According to DFT-r2SCAN, Ni3RuGe2Si2 (Amm2) has a volume of 12.6 Å³/atom.

According to rigid-ion Morse (force field), Li4CrFe3O8 (P2/m) has a volume of 8.6 Å³/atom.

According to DFT-PBEsol, IrCaSr2Se6 (P21/c) has a volume of 25.8 Å³/atom.

According to DFT-r2SCAN, ordered Ge0.5Sn0.5S0.25Te0.625Se0.125 (P2/m) (-1.5% biaxial strain in the (001) plane) has a volume of 26.3 Å³/atom.

At the WC level, SnZnCa2 (Fm-3m) shows a volume of 25.5 Å³/atom.

According to DFT-HSE06, TlMgSbBr6 (P312) (at 1 GPa) has a volume of 33.8 Å³/atom.

At the DFT-HSE06 level, MgK2Cl2I2 (I4/mmm) (at 2 GPa) shows a volume of 29.8 Å³/atom.

At the DFT-PBEsol level, Ta6VRu (I4/mmm) shows a volume of 16.4 Å³/atom.

At the DFT-r2SCAN level, ordered In0.25Al0.75Sb0.75As0.25 (P3m1) (+1% biaxial strain in the (11-20) plane) shows a volume of 29.5 Å³/atom.

At the HSE06+D3 level, Kr (P63/mmc) shows a volume of 56.6 Å³/atom.

According to MACE-MPA-0+D3(BJ) (machine-learned potential), Bi2Sr3Te6 (R-3m) has a volume of 35.2 Å³/atom.

According to DFT-HSE06, GaHf2C (R3m) (at 2 GPa) has a volume of 16.2 Å³/atom.

According to DFT-r2SCAN, Cu3SbS4 (P-43m) has a volume of 19.4 Å³/atom. Experimentally, Cu3SbS4 (I-42m) has a volume of 19.55 Å³/atom (diffraction).

At the DFT-PBEsol level, Ga4CdSe7 (C2/c) shows a volume of 26.0 Å³/atom.

At the DFT-r2SCAN level, PbSi7C3Ge5 (R3m) (at 12 GPa) shows a volume of 16.3 Å³/atom.

At the DFT-HSE06 level, AgLaSeSO8 (P3m1) shows a volume of 16.0 Å³/atom.